Ca3YLu2Ir6 (space group Cmmm) was studied in DFT (PBEsol), where its formation energy equals -0.45 eV/atom. Within HSEsol, YAlCO (space group R3̄m) is found to have a calculated smallest direct gap of 1.932 eV. Within DFT (PBEsol), Cs₂SeI₄ (space group I4/mmm) (-3% (001) biaxial strain) is found to have a volume of 47.6 Å³/atom. Within HSE06 hybrid DFT, Al3B2P3As2 (space group R3m) (remark: doubtful: it includes the strain energy of another functional's geometry) is found to have a formation energy of -0.30 eV/atom. Zr₃SiO₈ (space group I4̄2m) was studied in DFT (PBEsol), where its static dielectric constant equals 22.4. CsCl-type FeSi (at 6 gigapascals) was studied in DFT (PBEsol), where its elastic constant C44 equals 124.2 GPa, its Poisson's ratio (Hill average) equals 0.293, its longitudinal speed of sound in a polycrystal equals 8.226 km/s, its transverse speed of sound in a polycrystal equals 4.452 km/s and its elastic Debye temperature equals 687.0 K. Experiment gives FeSi (P213) at ambient pressure a Debye temperature of 690 K (from elastic constants, ultrasonic elastic constants). B₅N₃AsP (space group Amm2) was studied in DFT (PBEsol), where its formation energy equals -0.43 eV/atom. ZnRuGa (space group Cmcm) was studied in r2SCAN meta-GGA, where its electron-phonon coupling constant λ equals 0.566 and its electrons' mean free path at 300 K equals 4.507 nm. Within r2SCAN meta-GGA, Sr₄Zn (space group I4/m) is found to have a formation energy of -0.06 eV/atom. Within r2SCAN+D3(BJ), YGa2AlN4 (space group Pmm2) (on the lattice of ScGa2AlN4) (remark: without LO-TO splitting) is found to have a highest zone-center phonon frequency of 807 cm-1. Zn₂In₂O₅ (space group R3m) was studied in DFT (PBEsol), where its lowest optical phonon at the zone centre (negative if imaginary) equals 59.30 cm⁻¹. Within BEEF-vdW, Sn₃STe₂ (space group Cm) (remark: doubtful) is found to have a mean electron effective mass of 0.17 m_e.